## MgRuF6 in P-31c
DFT-r2SCAN results
remark: without LO-TO splitting
maximum zone-center phonon frequency (no LO-TO splitting): 678 cm^-1

## Ga2Ge2O7 in P21/c
DFT-r2SCAN results
remark: without LO-TO splitting
maximum zone-center phonon frequency (no LO-TO splitting): 1051 cm^-1

## BiAlO3 in P4mm
DFT-r2SCAN results
remark: has imaginary modes; without LO-TO splitting
maximum zone-center phonon frequency (no LO-TO splitting): 685 cm^-1

## BaCu4As2 in R-3m
DFT-r2SCAN results
remark: has imaginary modes; without LO-TO splitting
maximum zone-center phonon frequency (no LO-TO splitting): 201 cm^-1

## SiSe2 in I4/mcm
r2SCAN+rVV10 results
remark: without LO-TO splitting
maximum zone-center phonon frequency (no LO-TO splitting): 503 cm^-1
experiment: SiSe2 (bulk chain structure of edge-sharing tetrahedra, Ibam): highest zone-centre phonon 515 cm⁻¹ (Raman)

## BaSmFe2O5 in P4/mmm
r2SCAN+U results
remark: has imaginary modes; without LO-TO splitting
maximum zone-center phonon frequency (no LO-TO splitting): 514 cm^-1

## Mg3Fe3(PO4)4 in P1
r2SCAN+U results
remark: without LO-TO splitting
maximum zone-center phonon frequency (no LO-TO splitting): 1128 cm^-1

## YO(OH) in P21/m
DFT-r2SCAN results
remark: without LO-TO splitting
maximum zone-center phonon frequency (no LO-TO splitting): 3808 cm^-1